Ca<sub>3</sub>FeRhO<sub>6</sub>(11-20) slab [R-3c, #167] by r2SCAN+U => surface energy γ 1.06 J/m²
Fe2Rh3BeAl4 [P4/mmm] by r2SCAN => incompressibility 175 GPa
Mg<sub>2</sub>MnVO<sub>4</sub> [R-3m, #166] by r2SCAN+U => incompressibility 169 GPa
Ti<sub>5</sub>VCrBi [P4/mmm, #123] by PBEsol+DMFT at 600 K with a fixed double counting => smaller of the magnetic-ion shares of the valence and conduction band edge states in DMFT, taken as 0 when no gap exists or a wide band sets it 0.00 %
BaFe<sub>2</sub>O<sub>4</sub> [Cmc2<sub>1</sub>, #36] by r2SCAN+U => V/N 15.6 Å^3/atom [experiment: volume = 15.40 Å³/atom (diffraction)]
K<sub>2</sub>Nb<sub>3</sub>SbO<sub>11</sub> [C2, #5] by r2SCAN => E<sub>f</sub> -2.54 eV/atom
LiBa<sub>4</sub>MnWTeO<sub>12</sub> [Cm, #8] by r2SCAN+U => density 6.84 g cm⁻³, E<sub>compound</sub> − E<sub>competing</sub> phases 9 meV/atom
In<sub>2</sub>BiSe [R-3m, #166], NM calculation by r2SCAN+rVV10 => density 7.86 g cm⁻³, energy of cohesion 2.88 eV/atom, DOS(E<sub>F</sub>) 0.369 per eV per atom
Co4GaGe3 [R3], (01-12) surface by r2SCAN => surface energy γ 1.41 J/m²
CaFe<sub>2</sub>ScN<sub>3</sub> [Cm, #8] by r2SCAN => calculated electronic band gap 0.61 eV
Na<sub>2</sub>AgSiO<sub>4</sub> [C2/c, #15] by r2SCAN => V/N 13.4 Å^3/atom
AcCo<sub>2</sub>Ni<sub>3</sub> [Pmma, #51] by r2SCAN => maximum atomic magnetic moment μ<sub>max</sub> 1.77 μ_B, saturation magnetic polarisation J<sub>s</sub> 0.56 T, magnitude of the spin polarisation P at the Fermi energy 48 %, magnetic energy difference ΔE = E<sub>other</sub> − E<sub>FM</sub> (lowest-energy other order) 23 meV per magnetic atom
Co<sub>4</sub>(CN<sub>2</sub>)N<sub>3</sub> [P-4m2, #115] by r2SCAN => incompressibility 147 GPa
ZnFe2GeN4 [P2221] by r2SCAN => maximum atomic magnetic moment μ<sub>max</sub> 3.29 μ_B, saturation magnetic polarisation J<sub>s</sub> 0.00 T
GeV2O6 [P42/mnm], double counting: following, bands: r2scan, kelvin: 600 by r2SCAN+DMFT at 600 K => share of the density of states projected onto magnetic ions at the poorer edge of that gap 88 %
Ti<sub>2</sub>Mn<sub>3</sub>Al [C2/m, #12] by r2SCAN => incompressibility 71 GPa
V<sub>2</sub>Fe<sub>4</sub>BeSi [R-3m, #166] by r2SCAN => incompressibility 265 GPa
Ac3Fe2Ge6 [P-4m2] by r2SCAN => V/N 22.9 Å^3/atom
NaSrBiSe<sub>3</sub> [C2/m, #12] by r2SCAN => modulus of elasticity in shear 24 GPa, Young's modulus 61 GPa
Na<sub>6</sub>Mn<sub>3</sub>Si<sub>2</sub>O<sub>10</sub> [P1, #1] by r2SCAN+U, by a search for non-collinear orders => M<sub>tot</sub> (noncollinear) 0.91 μB per formula unit
Rh<sub>2</sub>Sn<sub>6</sub>Ge [P6<sub>3</sub>/mmc, #194] by r2SCAN => V/N 23.6 Å^3/atom
Zr7C2 [P63/mmc] by r2SCAN => density 6.29 g cm⁻³, E<sub>compound</sub> − E<sub>competing</sub> phases 35 meV/atom, energy of cohesion 6.58 eV/atom, DOS(E<sub>F</sub>) 0.43 per eV per atom
CoHfO3 [P63mc] by r2SCAN+U (remark: the magnetic order is undecided) => net magnetization 0.00 μB/atom
SrY<sub>3</sub>HfN<sub>5</sub> [P2<sub>1</sub>/m, #11] by r2SCAN+rVV10 => density 6.95 g cm⁻³, E<sub>compound</sub> − E<sub>competing</sub> phases 11 meV/atom, energy of cohesion 6.45 eV/atom
MgBe<sub>8</sub>C<sub>3</sub>N<sub>2</sub> [I-4m2, #119] by r2SCAN+rVV10 => modulus of elasticity in shear 170 GPa, Young's modulus 393 GPa
ZnScO [R-3, #148] by r2SCAN => V/N 14.0 Å^3/atom
Li<sub>4</sub>Fe<sub>3</sub>CoAs<sub>4</sub> [P-42m, #111], start: r²SCAN by G0W0 from r2SCAN => G_0W_0(r²SCAN) QP spectral weight Z at the Fermi energy 0.59, Fermi-level band narrowing in r2SCAN-based single-shot GW 6 %, G0W0 occupied bandwidth (r2SCAN starting point) 6.43 eV
Nb2BaKO6 [Fm-3m, #225] by r2SCAN => net magnetization 0.00 μB/atom
ordered Ta<sub>0.5</sub>Nb<sub>0.5</sub>Ir<sub>4</sub> [Amm2, #38] by r2SCAN => V/N 14.7 Å^3/atom
TiV2S7 [P-1] by r2SCAN+rVV10 (remark: the magnetic order is undecided) => net magnetization 0.20 μB/atom
Na<sub>7</sub>GaCr<sub>10</sub>O<sub>20</sub> [R3m, #160] by r2SCAN+U => maximum atomic magnetic moment μ<sub>max</sub> 2.45 μ_B, saturation magnetic polarisation J<sub>s</sub> 0.00 T, magnetic energy difference ΔE = E<sub>other</sub> − E<sub>FM</sub> (lowest-energy other order) -27.4 meV per magnetic atom
Lu<sub>4</sub>Cu<sub>4</sub>Mn<sub>3</sub>FeSc<sub>4</sub>O<sub>20</sub> [P1, #1] by r2SCAN+U => calculated electronic band gap 1.21 eV